Calculated properties

Task: estimate the PET-OMAD-S (machine-learned potential) result for Al1 Cu1 Pt2 W2 (P2$_{1}$/m) (-1% isotropic strain within the (001) plane).
Answer: energy relative to the unstrained structure 2.886 meV per atom and mean in-plane stress σ$_{∥}$ (positive = tensile) -3.215 GPa

Q: What does MACE-MPA-0+D3(BJ) (machine-learned potential) give for Br1 I2 (C2) (ε_[100] = +0.5%, uniaxial)?
A: The volume is 41 Å3/atom.

Task: estimate the SevenNet-0 (machine-learned potential) result for Co1 Fe2 Ge8 Ni1 (Immm) (-0.8% isotropic strain within the (010) plane).
Answer: energy relative to the unstrained structure 1.337 meV per atom and mean in-plane stress σ$_{∥}$ (positive = tensile) -1.584 GPa

Q: What does DFT (LDA) give for rhombohedral In$_{2}$O$_{3}$?
A: The calculated minimum direct band gap is 1.158 eV.
Experiment gives In2O3 (Ia-3) an optical gap of 3.7 eV (roughly, the onset of strong absorption, above a weak onset, at an unstated temperature).

Task: estimate the PET-OMAD-S (machine-learned potential) result for Ge3 Ti2 Zr2 (C2/m).
Answer: ΔH$_{f}$ -0.4 eV atom⁻¹

Task: estimate the PET-OMat-S+D3(BJ) (machine-learned potential) result for CBrAs (R3m) (-1% biaxial strain in the (0001) plane).
Answer: volume 28 Å3/atom

Q: What does DFT-PBEsol give for CsCuC2 (P42/mmc)?
A: The single-crystal elastic constant C33 is 19.37 GPa, the single-crystal elastic constant C44 is 2.04 GPa and the Poisson's ratio (Voigt–Reuss–Hill average) is 0.320.

Task: estimate the PET-MAD-S 1.6+D3(BJ) (machine-learned potential) result for C$_{52}$H$_{46}$O$_{4}$ (P$\bar{1}$) (remark: doubtful: the cell isn't fully relaxed).
Answer: lowest q = 0 optical phonon frequency ν$_{opt}$ (minus sign if imaginary) 34.18 1/cm

Task: estimate the MACE-MPA-0 (machine-learned potential) result for O4 Rb4 Ru1 (C2/m) (remark: without LO-TO splitting).
Answer: highest-frequency Γ mode without LO–TO splitting 599 1/cm

Q: What does PET-OMat-S (machine-learned potential) give for Al2 Cu1 Ga1 Mn2 (I4/mmm)?
A: The lowest q = 0 optical phonon frequency ν$_{opt}$ (minus sign if imaginary) is 102.3 1/cm.

Task: estimate the DFT-HSE06 result for Al3 As2 Cu1 S2 (P$\bar{4}$m2).
Answer: ΔH$_{f}$ -0.8 eV atom⁻¹

Q: What does r²SCAN+D4 give for C$_{6}$H$_{8}$Cl$_{6}$Cu$_{2}$N$_{4}$ (P$\bar{1}$) (-1.6% isotropic strain within the (001) plane) (remark: not the ground state)?
A: The net spin moment is 0.1 μB/atom.